r2SCAN gives Fe6GaGe in Fm-3m a volume of 12.1 Å³/atom.
HSE06 predicts that AsGa5InNP4 in R3 has a volume of 19.8 Å³/atom.
Experiment gives B4Mg (Pnma) a volume of 9.04 Å³/atom (diffraction). r2SCAN gives B4Mg in Pnma a volume of 8.9 Å³/atom.
PBEsol gives DyIr2Si2 in I4/mmm a volume of 16.2 Å³/atom.
r2SCAN+D3(BJ) predicts that Hf2S4Se2Ti in C2/m has a volume of 22.2 Å³/atom.
r2SCAN predicts that CaN3Ti2 in Immm has a volume of 11.9 Å³/atom.
SevenNet-l3i5 (machine-learned potential) gives Co3NiRh2 in C2/m a volume of 12.2 Å³/atom.
rVV10 gives As4Sb4TeSe5 in P2/m a volume of 27.3 Å³/atom.
MACE-MPA-0 (machine-learned potential) gives GeSe8Si2Sn in C2 a volume of 29.3 Å³/atom.
PET-OMAD-S (machine-learned potential) predicts that AgGa2La2 in P4/mbm has a volume of 23.6 Å³/atom.
MACE-MPA-0 (machine-learned potential) gives AuGeRhS4 in Imma a volume of 19.3 Å³/atom.
r2SCAN gives AlCd3Pt4 in Fmmm a volume of 16.4 Å³/atom.